Calculated properties

Within MACE-MPA-0 (machine-learned potential), NiPtCo5Fe7 (space group P4mm, tetragonal) (at 20 GPa) is found to have a volume of 11.0 Å³/atom.
TiLa3O4Cl5 (space group Pnma, orthorhombic) (-1% biaxial strain in the (100) plane) was studied in PET-OMat-S (machine-learned potential), where its volume equals 19.5 Å³/atom.
Sc3P2Bi (space group P63/mmc, hexagonal) was studied in DFT (r2SCAN), where its volume equals 21.2 Å³/atom.
Within SevenNet-0 (machine-learned potential), IrPtGeSi (space group Pm, monoclinic) is found to have a volume of 15.8 Å³/atom.
GaAlIn3PAs4 (space group C2, monoclinic) (-3% biaxial strain in the (100) plane) was studied in PET-MAD-S 1.6 (machine-learned potential), where its volume equals 24.8 Å³/atom.
Mo2SSe3 (space group P21/m, monoclinic) was studied in GFN1-xTB (tight binding) (remark: doubtful: it relaxed to a cell whose proportions differ from the given one's by over 8%), where its volume equals 19.7 Å³/atom.
Within PET-OMat-S (machine-learned potential), Pd5Ba (space group F-43m, cubic) is found to have a volume of 19.5 Å³/atom.
Rh (space group Fm-3m) (+2.4% uniaxial strain along [111]) was studied in PET-MAD-S 1.6 (machine-learned potential), where its volume equals 13.9 Å³/atom. When unstrained Rh (Fm-3m) is measured, the volume is 13.75 Å³/atom (diffraction).
Within DFT-PBEsol, Al2RhRu2Mo (space group P4mm, tetragonal) is found to have a volume of 13.5 Å³/atom.
Within DFT-PBEsol, Al6PtNiRh4 (space group C2/m, monoclinic) is found to have a volume of 13.2 Å³/atom.
spinel Cr2CuSe4 (-1.5% uniaxial strain along [111]) was studied in PET-OMat-S (machine-learned potential), where its volume equals 20.0 Å³/atom. Measurements on unstrained Cr2CuSe4 (Fd-3m) find a volume of 19.72 Å³/atom (293 K, diffraction).
ScNiNS (space group P4/mmm) was studied in revTPSS, where its volume equals 12.9 Å³/atom.
Within DFT-PBEsol, LuGaO3 (space group P2/m, monoclinic) is found to have a volume of 18.8 Å³/atom.
Within PET-OMat-S+D3(BJ) (machine-learned potential), HgPtVLi (space group F-43m, cubic) is found to have a volume of 14.8 Å³/atom.
Within DFT-PBEsol, ZnSr4 (space group I4/mmm, tetragonal) (-1.2% biaxial strain in the (100) plane) is found to have a volume of 40.9 Å³/atom.
NiSmSi (space group I41md, tetragonal) was studied in HISS, where its volume equals 18.7 Å³/atom.
Within DFT (LDA), MoSnNa2N4 (space group I-4, tetragonal) is found to have a volume of 14.9 Å³/atom.
Within DFT-PBEsol, Cu2YSi (space group Cmcm, orthorhombic) is found to have a volume of 15.8 Å³/atom.
Cd6S2SeTe3 (space group Cm) (-2% biaxial strain in the (001) plane) was studied in PET-OMAD-S+D3(BJ) (machine-learned potential), where its volume equals 28.4 Å³/atom.
Within SOGGA, Ti2MgO4 spinel (space group Fd-3m, cubic) is found to have a volume of 10.6 Å³/atom.
WNb7 (space group I4/mmm, tetragonal) was studied in PET-OMat-S (machine-learned potential), where its volume equals 18.0 Å³/atom.
Within r2SCAN+D3(BJ), Se (space group C2221) (-3% uniaxial strain along [010]) (remark: doubtful: it relaxed to a cell whose proportions differ from the given one's by over 8%) is found to have a volume of 28.7 Å³/atom. When unstrained Se (P21/c) is measured, the volume is 29.25 Å³/atom (150 K, diffraction).
Within SCC-DFTB (tight binding), body-centered cubic Ag (at 10 GPa) is found to have a volume of 17.8 Å³/atom. When Ag (Fm-3m) at ambient pressure is measured, the volume is 16.87 Å³/atom (diffraction).
δ-Pd2Al3 (space group P-3m1) was studied in N12, where its volume equals 15.7 Å³/atom.
Within DFT (r2SCAN), Ag2Sr (space group P6/mmm, hexagonal) is found to have a volume of 26.7 Å³/atom. Experiment gives Ag2Sr (Imma) a volume of 25.57 Å³/atom (diffraction).
Within r2SCAN+D3(BJ), C6H4Br2S (space group P21/c, monoclinic) (at 1.5 GPa) is found to have a volume of 12.8 Å³/atom. Experiment gives C6H4Br2S (P21/c) at ambient pressure a volume of 14.62 Å³/atom (173 K, diffraction).
Within MS-PBEl, Nb2N (space group I41/amd) is found to have a volume of 13.3 Å³/atom.
Cr3Si-type Nb3Sb (-1% uniaxial strain along [001]) was studied in DFT-PBEsol, where its volume equals 17.8 Å³/atom. Measurements on unstrained Nb3Sb (Pm-3n) find a volume of 18.24 Å³/atom (diffraction).
Cr4C3O (space group Cmmm, orthorhombic) was studied in DFT (r2SCAN), where its volume equals 9.2 Å³/atom.
Within rSCAN, RhMnHf2 (space group P4/mmm, tetragonal) is found to have a volume of 16.3 Å³/atom.
Al5InAs3P3 (space group P3m1, trigonal) was studied in DFT (r2SCAN), where its volume equals 22.5 Å³/atom.
Li8SnGeO8 (space group Amm2) was studied in DFT (r2SCAN), where its volume equals 10.0 Å³/atom.